Computed values

| crystal | space group | case | expt. | theory | remark | result |
|---|---|---|---|---|---|---|
| Co4Cu | Cm | -3% uniaxial strain along [100] | - | SevenNet-0 (machine-learned potential) | - | energy relative to the unstrained structure 5.476 meV/atom; uniaxial stress (tension positive) -5.354 GPa |
| YSc2AlN4 | Cm | +1.5% biaxial strain in the (100) plane | - | r2SCAN+rVV10 | - | electron effective mass 0.31 m_e |
| ordered W₀.₅Mo₀.₅Te₂ | - | atomically thin sheet, -1% biaxial strain in its plane | - | SevenNet-l3i5 (machine-learned potential) | without LO-TO splitting | maximum zone-center phonon frequency (no LO-TO splitting) 266 cm^-1 |
| Ti₄NbN₅ | C2/m, monoclinic | - | - | GFN1-xTB (tight binding) | without LO-TO splitting | maximum zone-center phonon frequency (no LO-TO splitting) 477 cm^-1 |
| Ni₃In₂Bi₂ | C2/m, monoclinic | +3% biaxial strain in the (100) plane | - | AM05 | - | electronic DOS in a window of about ±0.2 eV centered on the Fermi energy 0.568 states/eV per atom |
| Ca₃PbF₈ | P4/mmm, tetragonal | - | - | PBE | - | K_0 74 GPa |
| Heusler MnNi2Ge | Fm-3m | at 2.5 GPa | - | PBEsol | - | cell volume per atom 12 Å³ per atom |
| CrMoN2 | P-3m1 | +1% biaxial strain in the (10-10) plane, other dimensions held | - | PBE | doubtful | electronic DOS in a window of about ±0.2 eV centered on the Fermi energy 0.706 states/eV per atom; average electron speed at the Fermi level 4.236 10⁵ m/s; energy relative to the unstrained structure 4.766 meV/atom; half-trace of the in-plane stress tensor (compression negative) 8.478 GPa |
| ZrSi6C7 | I-4m2 | - | - | GFN1-xTB (tight binding) | doubtful | electron effective mass 1.12 m_e |
| HfSiO4 | P2 | - | - | PBEsol | - | electron effective mass 0.59 m_e |
| lisitsynite (KBSi₂O₆) | - | +1.5% uniaxial strain along [001] | - | r2SCAN | - | electron effective mass 0.52 m_e |
| α-Bi₂Pd | - | started as C2/m | - | PBE | - | electronic DOS in a window of about ±0.2 eV centered on the Fermi energy 0.358 states/eV per atom |
| CaFeCO₄ | Cccm, orthorhombic | - | - | PBE+U | - | largest single-site spin moment (m_max) 3.690 μ_B |
| HgZnSeTe | P3m1, trigonal | - | - | PBE | - | K_0 46 GPa |
| Ti₄Pt₃NiGe₄ | R3m, rhombohedral | +3% biaxial strain in the (0001) plane | - | r2SCAN | - | lattice parameter along the a axis 4.278 angstrom; c lattice constant 39.89 angstrom; ρ 8.869 g/cm^3; mean NN distance 2.521 angstrom; minimum distance from Ni to its nearest neighbors 2.401 angstrom; distance from Ni to its farthest first-shell neighbor 2.572 angstrom |
| InBAl₂N₄ | Pmm2, orthorhombic | - | - | PBE | - | cell volume per atom 11 Å³ per atom |
| CuPt-ordered InGaP2 | R3m | - | - | PET-OMat-S (machine-learned potential) | - | cell volume per atom 24 Å³ per atom |
| ordered Hf₀.₂₅Ti₀.₇₅O₂ | C2/m, monoclinic | +1.2% shear strain between [001] and [010] | - | GFN1-xTB (tight binding) | - | calculated minimum vertical band gap 1.407 eV |
| β-magnesium hydride | Pa3̄, cubic | - | MgH2 (P42/mnm): volume 10.27 Å³/atom (diffraction) | WC | - | cell volume per atom 9 Å³ per atom |
| ordered SnS₀.₈Se₀.₂ | Immm, orthorhombic | +2% biaxial strain in the (001) plane, other dimensions held | SnS0.8Se0.2 (alloy, orthorhombic, Pnma): smallest direct gap 1.2 eV (film, UV-Vis transmission) | PBE | - | calculated E_gap 0.0 eV |
| AlBAs₂ | Pmma, orthorhombic | - | - | rev-vdW-DF2 | - | cell volume per atom 22 Å³ per atom |
| La2LuYO6 | Pm | - | - | PBE | doubtful: it includes the strain energy of another functional's geometry | ΔH_f -3.5 eV atom⁻¹ |
| RbLiTa₂O₆ | Amm2, orthorhombic | -3% biaxial strain in the (001) plane | - | PET-MAD-S 1.6 (machine-learned potential) | - | energy relative to the unstrained structure 26.09 meV/atom; half-trace of the in-plane stress tensor (compression negative) -11.25 GPa |
| SnSiO4 | Cmmm | - | - | BLYP | - | calculated E_gap 1.6 eV |